Ge2La2Mg (P4/mbm, #127) was studied in r²SCAN, where its volume equals 26.1 Å³ per atom.
Within r²SCAN, AgCdInS3 (P21, #4) is found to have an energy of the cheapest swap of two unlike atoms of 0.26 eV.
Rb2LaBrF4 (P4/mmm) was studied in PBEsol ΔSCF, scaled to measurement, where its energy of Ce³⁺'s lowest 4f-5d absorption equals 4.08 eV and its energy of Ce³⁺'s 5d-4f emission equals 3.95 eV.
Cs2I6Th (P-3m1, #164) was studied in r2SCAN+rVV10, where its density equals 4.98 g/cm³, its energy above competing phases equals 5 meV/atom and its cohesive energy equals 3.48 eV/atom.
Br6Li3Lu (C2, #5) was studied in HSE06, where its theoretical band gap equals 5.70 eV.
NiPu (Cmcm, #63) was studied in r²SCAN, where its net moment equals 2.77 μB per atom.
A (100) slab of I4MgSi (P2/c, #13) was studied in band alignment in G0W0 (on r2SCAN's bands), where its ionisation energy by G0W0 at the most stable face equals 6.42 eV and its electron affinity by G0W0 equals 3.10 eV.
Within r²SCAN, a (011) slab of KHg2-type Al2Sr is found to have a surface energy of 0.65 J/m².